crystal & space group & system & theory & remark & result & experiment \\
\hline
C1 N2 Nb1 Zr2 & No. 71 & in the HfZr$_{2}$CN$_{2}$ lattice & PBE & - & DOS within ~0.2 eV of E$_{F}$ 0.367 states/eV per atom & - \\
Mn1 Na1 P1 & No. 129 & - & AM05 & - & DOS within ~0.2 eV of E$_{F}$ 0.572 states/eV per atom; spin polarization around the Fermi energy -36.46 %; largest atomic spin magnetic moment 1.435 μB & ordered moment = 3.63 μB (powder, for Mn, 15 K, neutron diffraction) \\
Se4 Sn1 W1 & No. 187 & -1.2% biaxial strain parallel to (0001) & LDA & - & DOS within ~0.2 eV of E$_{F}$ 0.392 states/eV per atom; energy relative to the unstrained structure 3.149 meV per atom; mean in-plane stress (negative in compression) -1.761 GPa & - \\
MoCrC2 & P-3m1 & - & PBE+SOC & - & DOS within ~0.2 eV of E$_{F}$ 0.446 states/eV per atom; Fermi velocity averaged over the Fermi surface 2.924 10⁵ m/s & - \\
Au3 Ir3 Mn2 & No. 115 & in the Mn$_{2}$Co$_{3}$Au$_{3}$ lattice & PBE & - & DOS within ~0.2 eV of E$_{F}$ 0.758 states/eV per atom; spin polarization around the Fermi energy 42.74 %; largest atomic spin magnetic moment 3.844 μB & - \\
GdMnPb & P63/mmc & - & PBEsol & not the ground state & DOS within ~0.2 eV of E$_{F}$ 1.559 states/eV per atom; spin polarization around the Fermi energy -52.62 %; largest atomic spin magnetic moment 6.846 μB & - \\
S2 Se2 Ta1 W1 & No. 156 & (0001)-plane biaxial strain: +2.4%, cell clamped out of plane & PBE+D3(BJ) & - & DOS within ~0.2 eV of E$_{F}$ 0.433 states/eV per atom; energy relative to the unstrained structure 16.52 meV per atom; mean in-plane stress (negative in compression) 5.522 GPa & - \\
K1 Sb2 & No. 227 & in the KBi$_{2}$ lattice & optB88-vdW & doubtful & DOS within ~0.2 eV of E$_{F}$ 0.822 states/eV per atom & - \\
Cs1 K1 & No. 221 & - & PBEsol & - & DOS within ~0.2 eV of E$_{F}$ 0.979 states/eV per atom; Fermi velocity averaged over the Fermi surface 4.296 10⁵ m/s & - \\
alpha-Ti & P63/mmc & at 2 GPa & r2SCAN & - & DOS within ~0.2 eV of E$_{F}$ 0.885 states/eV per atom; Fermi velocity averaged over the Fermi surface 3.209 10⁵ m/s; enthalpy difference with respect to the P6/mmm structure 19.59 meV per atom & - \\
Ti2PtPdSi4 & Pm & -3.6% biaxial strain in the (100) plane & WC & - & DOS within ~0.2 eV of E$_{F}$ 0.433 states/eV per atom; energy relative to the unstrained structure 20.28 meV per atom; mean in-plane stress (negative in compression) -4.953 GPa & - \\
CsCl-type PdCu & - & at a pressure of 3 GPa & r2SCAN & doubtful & DOS within ~0.2 eV of E$_{F}$ 0.565 states/eV per atom & - \\
C3 Ge1 Si4 & No. 38 & - & optB88-vdW & - & DOS within ~0.2 eV of E$_{F}$ 0.100 states/eV per atom & - \\
Ta1 Ti1 W6 & No. 47 & -0.8% biaxial strain parallel to (001) & AM05 & - & DOS within ~0.2 eV of E$_{F}$ 0.499 states/eV per atom & - \\
Nb1 Ni1 Si1 & No. 216 & - & PBEsol & - & DOS within ~0.2 eV of E$_{F}$ 0.919 states/eV per atom; Fermi velocity averaged over the Fermi surface 3.162 10⁵ m/s; Voigt–Reuss–Hill shear modulus 77.48 GPa; Young's modulus E in the Hill approximation 204.9 GPa; elastic tensor component C$_{11}$ 289.7 GPa; elastic tensor component C$_{12}$ 143.3 GPa & - \\
Au2 In3 Pd1 & No. 160 & +1% biaxial strain parallel to (0001) & PBE & - & DOS within ~0.2 eV of E$_{F}$ 0.410 states/eV per atom; mean in-plane stress (negative in compression) 0.902 GPa & - \\